Simulation summary

Q: What does GGA-PBEsol give for Ba1 Si1 (Cmcm) (under 1.5 GPa pressure)?
A: The density of electronic states g(E) within roughly 0.2 eV on either side of the Fermi level is 0.332 states/eV per atom.

Q: What does GGA-PBEsol give for Ti2PdRuSi4 (Pm) (at 3 GPa)?
A: The lattice parameter along the a axis is 4.704 Å, the b lattice parameter is 3.739 Å, the unit-cell parameter c is 6.290 Å, the ρ_calc is 6.238 g/cm^3, the ⟨d_NN⟩ is 2.413 Å and the mean bond length between the Ru site and its 7 nearest neighbours is 2.501 Å.

Task: estimate the GGA-PBEsol result for Ba3 Hf1 O9 Ti2 (P4mm).
Answer: calculated minimum vertical band gap 1.915 eV

Task: estimate the GGA-PBE result for Bi2 Cl1 Lu1 O4 (P4/mmm).
Answer: θ_D from elastic constants 262.1 K

Task: estimate the PET-OMat-S (machine-learned potential) result for ordered InAs0.5Sb0.5 (P3m1) (uniaxially strained by -1.5% along [0001]).
Answer: cell volume per atom 32.8 Å3/atom

Q: What does GGA-PBE give for Ba3 Hf2 O9 Zr1 (Cmmm)?
A: The ρ_calc is 7.434 g/cm^3, the ⟨d_NN⟩ is 2.274 Å, the lattice parameter along the a axis is 5.958 Å, the b lattice parameter is 17.87 Å, the unit-cell parameter c is 4.212 Å and the mean bond length between the Hf site and its 6 nearest neighbours is 2.102 Å.

Q: What does GGA-PBE give for ordered W0.25Mo0.75S2 (Imm2)?
A: The calculated minimum vertical band gap is 1.531 eV.

Task: estimate the AM05 result for Ba3C (P63/mcm).
Answer: cell volume per atom 41.8 Å3/atom

Task: estimate the HSEsol result for N2 Nb1 O1 Sc1 (Cmmm) (uniaxially strained by +2% along [010]).
Answer: calculated minimum vertical band gap 2.732 eV

Experiment gives In0.5Ga1.5O3 (alloy) a band gap of 4.55 eV (film).
Task: estimate the HSE06@PBE result for ordered In0.5Ga1.5O3 (Cm).
Answer: calculated bandgap 3.22 eV

Q: What does HSE give for Ba3 In2 O6 (I4/mmm)?
A: The calculated minimum vertical band gap is 2.838 eV.

Task: estimate the rigid-ion Morse (force field) result for ordered Mg0.625Zn0.375O (R3m).
Answer: cell volume per atom 9.4 Å3/atom

Task: estimate the PBEsol+D3(BJ) result for Cd2Bi2S4IBr (Cm) (+3.6% biaxial strain in the (001) plane).
Answer: calculated minimum vertical band gap 1.509 eV

As measured, unstrained NaOH (Cmcm) has a density of 2.03 g/cm³.
Task: estimate the GGA-PBE result for monoclinic NaOH (uniaxially strained by -2% along [100]).
Answer: lattice parameter along the a axis 3.367 Å, b lattice parameter 3.437 Å, unit-cell parameter c 6.008 Å, ρ_calc 1.989 g/cm^3, ⟨d_NN⟩ 1.428 Å and shortest center-to-vertex distance in the Na coordination polyhedron 2.339 Å

Task: estimate the PBE+U result for Gd2Rh12As7 (P-3).
Answer: heat of formation -0.68 eV/atom

Q: What does GGA-PBE give for As1 B2 N1 (R3m) (at the lattice parameters of B2NP)?
A: The density of electronic states g(E) within roughly 0.2 eV on either side of the Fermi level is 0.058 states/eV per atom.

Task: estimate the RPBE result for Ga2 In1 O6 Sc1 (R3) (R3 site ordering, fraction of unlike pairs = 50%).
Answer: effective mass of electrons 0.30 m_0

When unstrained As2 S3 (P-1) is measured, the volume is 24.42 Å³/atom (diffraction).
Q: What does PBE+D3(BJ) give for As2 S3 (P-1) (uniaxially strained by -2.25% along [100])?
A: The cell volume per atom is 23.5 Å3/atom.

Task: estimate the r2SCAN0 result for ordered Sn0.5Si0.5O2 (I4_1md).
Answer: calculated minimum vertical band gap 5.558 eV

Q: What does GGA-PBE give for Lu2AlN3 (P-3m1) (at 3 GPa)?
A: The lattice parameter along the a axis is 3.226 Å, the unit-cell parameter c is 7.804 Å, the ρ_calc is 9.892 g/cm^3, the ⟨d_NN⟩ is 2.248 Å and the mean bond length between the Lu site and its 6 nearest neighbours is 2.327 Å.

Q: What does MACE-MPA-0 (machine-learned potential) give for ordered Al0.5In0.5GaO3 (R3)?
A: The modulus of rigidity (Hill average) is 84.92 GPa, the VRH Young's modulus is 220.7 GPa, the elastic stiffness c11 is 334.8 GPa, the elastic stiffness c12 is 148.6 GPa, the elastic stiffness c13 is 103.8 GPa and the elastic stiffness c33 is 284.6 GPa.

Q: What does Stillinger-Weber (force field) give for ordered Cd0.75Zn0.25S (P-43m)?
A: The cell volume per atom is 23.5 Å3/atom.

Task: estimate the GGA-PBE result for Na2 O4 Pb1 Sn1 (P-6m2) (under 2.5 GPa pressure).
Answer: cell volume per atom 16.0 Å3/atom

Q: What does GFN1-xTB (tight binding) give for Co3Ni5Si8 (Pm) (-2% uniaxial strain along [001])?
A: The energy relative to the unstrained structure is 1.875 meV per atom and the uniaxial stress (+ tensile, − compressive) is -2.186 GPa.